First-principles data

crystal; space group; case; functional; mean atomic volume [Å^3/atom]; observed
Ni4PdCo5; P3m1, trigonal; -; EAM (force field); 11.5; -
TiCoY2O6; Fm-3m, cubic; -; DFT (PBEsol); 10.7; -
Sn2CuAgNi4; R-3m, rhombohedral; under uniaxial strain of +1.5% in the [0001] direction; DFT (PBE); 14.5; -
elpasolite dipotassium sodium hexafluoroaluminate; -; -; PBE+D3; 14.0; volume = 13.36 Å³/atom (diffraction)
ordered W0.75Mo0.25S2; P-6m2, hexagonal; -; PBE+D3(BJ); 17.4; -
SnSi2O6; C2, monoclinic; 8 GPa; rigid-ion Morse (force field); 11.2; -
SnSi2C3; P3m1, trigonal; (0001) in-plane biaxial strain of -1%; revTPSS; 12.3; -
MgCd2Zn2O5; C2/m; -; MACE-MPA-0 (machine-learned potential); 11.5; -
TiGdGe; I4/mmm, tetragonal; (001) in-plane biaxial strain of -3%; DFT (PBEsol); 19.9; unstrained TiGdGe (I4/mmm): volume = 21.28 Å³/atom (diffraction)
15R-zinc(II) sulfide; -; -; PET-OMat-S (machine-learned potential); 20.2; volume = 19.85 Å³/atom (15-layer polytype, diffraction)
Zn5C2Te; P-62m, hexagonal; (0001) in-plane biaxial strain of -3%; BLYP+D3; 16.0; -
Pt3IrSi4; Pm, monoclinic; (010) in-plane biaxial strain of -1.2%; DFT (PBE); 14.9; -